DFT results

We ran HISS+SOC on the (001) surface of Ta2RuPt (C2/m) (4.8 Å film) and found that its calculated energy band gap is 0.0 eV.
When a neutral Sc vacancy (site 4 of 4) in Sc4InGa3N8 (P3m1) (48-atom cell, from the pure elements) is calculated with r²SCAN+D3(BJ), the formation energy E<sub>f</sub> is 10.2 eV.
When Ta substituting for Zr in Sc4ZrRh5 (P4/mmm) (1 in 4) is calculated with DFT-r2SCAN, the a is 3.232 Å, the length of lattice vector c is 16.04 Å, the mean dopant–neighbour distance over the 8 closest atoms is 2.733 Å and the volumetric strain based on volume per atom is -0.565 %.
We ran DFT-HSE06 on a neutral Mo-on-Se antisite (next to 2 Mo and 1 Pt) in a sheet of PtVMoSe6 (27-atom cell) and found that its electronic DOS in a window of about ±0.4 eV centered on the Fermi energy is 0.208 states/eV per atom.
We ran DFT (LDA) on a (100) slab of Zn<sub>4</sub>Pt<sub>2</sub>Ba (roughly 8 angstroms thick, using the ordered phase's crystallographic axes, outermost zinc atoms replaced by magnesium) and found that its calculated energy band gap is 0.0 eV.
When cubic GaNiPdSc(110) surface (F-43m) (film 10.9 angstroms in thickness) is calculated with DFT-HSE06 (remark: doubtful: it includes the strain energy of another functional's geometry), the surface energy per unit area is 1.3 J m-2.
When the neutral V<sub>N</sub> defect (site 2 of 3) in monoclinic MoMg<sub>3</sub>N<sub>4</sub> (C2/m) (48 atoms per supercell) is calculated with DFT-HSE06 (remark: doubtful), the calculated widest band gap in the vicinity of the Fermi level is 1.339 eV.
We ran DFT-HSE06 on neutral antisite vanadium on the Li sublattice (site 5 of 5) in monoclinic lithium hexafluorovanadate(III) (60-atom supercell, elemental reference states) (remark: doubtful: it includes the strain energy of another functional's geometry) and found that its formation energy E<sub>f</sub> is 1.8 eV.
When a neutral Zn vacancy (4-fold site) in Sr2Zn3Ga5 (P-4m2) (30-atom cell) is calculated with DFT-r2SCAN, the average nearest-neighbor outward relaxation at the defect site is -0.029 Å and the largest atomic shift in the host crystal is 0.198 Å.
Experiment gives undoped Sb2SeTe2 (R-3m) a band gap of 0.34 eV (296 K, optical transmission). When the Y<sub>Sb</sub> defect in tetradymite-type Sb<sub>2</sub>SeTe<sub>2</sub> (1 in every 14 substituted) is calculated with HSE06+D3 (remark: doubtful), the calculated widest band gap in the vicinity of the Fermi level is 0.753 eV and the calculated highest occupied to lowest unoccupied eigenvalue gap is 0.753 eV.
We ran DFT-PBEsol on monoclinic Ga<sub>2</sub>Al<sub>4</sub>Ti<sub>9</sub> (Cm) and found that its heat of formation is -0.3 eV per atom.
When orthorhombic GaZr<sub>3</sub>O (Cmcm) is calculated with SOGGA, the calculated energy band gap is 0.0 eV.
We ran r²SCAN+D3(BJ) on monoclinic ZnTa<sub>2</sub>Br<sub>5</sub>Cl (Cm) and found that its atomic volume is 24 Å3/atom.
We ran vdW-DF3-opt1 on cubic SnRu(110) surface (Pm-3m) (film 18.1 angstroms in thickness) and found that its work function is 4.8 eV.
We ran DD-r²SCANH+SOC on monoclinic TiZr<sub>2</sub>HfO<sub>8</sub> (C2/m) and found that its calculated widest band gap in the vicinity of the Fermi level is 4.725 eV and its calculated highest occupied to lowest unoccupied eigenvalue gap is 4.725 eV.
When the neutral As<sub>In</sub> defect (site 2 of 3) in trigonal AlIn<sub>3</sub>N<sub>3</sub>As (P3m1) (32 atoms per supercell) is calculated with DFT-r2SCAN, the electronic DOS in a window of about ±0.4 eV centered on the Fermi energy is 0.078 states/eV per atom.
We ran DFT-r2SCAN on the Ti<sub>Sb</sub> defect in a sheet of SbBO<sub>3</sub> (1 in every 6 substituted) (remark: doubtful) and found that its IP is 4.1 eV.
We ran SCAN+rVV10 on the Ti<sub>Sr</sub> defect in tetragonal strontium hafnate (1 in every 8 substituted) (remark: doubtful: it includes the strain energy of another functional's geometry) and found that its energy of substitution is 3.9 eV.
We ran DFT-PBEsol on Bi substituting for Al (site 1 of 2) in D022 VAl3 (1 in 27) and found that its energy of substitution is 2.9 eV.
When the Pb<sub>In</sub> defect in orthorhombic InCaCl<sub>3</sub> (Cmcm) (1 in every 6 substituted) is calculated with r²SCAN+rVV10 (remark: doubtful: the result may have an error that comes from the set-up or the analysis), the mean dopant–neighbour distance over the 8 closest atoms is 3.277 Å.
When monoclinic In<sub>6</sub>Se<sub>3</sub>S<sub>5</sub> (Cm) is calculated with DFT-r2SCAN, the calculated density is 5.082 g/cm^3, the ⟨d<sub>NN</sub>⟩ is 2.623 Å, the a is 13.53 Å, the b lattice parameter is 8.079 Å, the length of lattice vector c is 7.883 Å and the angle β between the conventional lattice vectors a and c is 124.6 deg.
We ran vdW-DF2 on monoclinic Sb<sub>2</sub>AsTeSe (C2/m) (remark: doubtful: it includes the strain energy of another functional's geometry) and found that its heat of formation is 0.0 eV per atom.
When the (11-20) surface of Ru2CoNi (P-6m2) (7.8 Å film) is calculated with OFR2 (remark: doubtful: it includes the strain energy of another functional's geometry), the surface energy per unit area is 3.0 J m-2.
When orthorhombic CoMo<sub>2</sub>B<sub>2</sub>(100) surface (Immm) (film 6.3 angstroms in thickness) is calculated with DFT (LDA), the electronic DOS in a window of about ±0.2 eV centered on the Fermi energy is 0.673 states/eV per atom.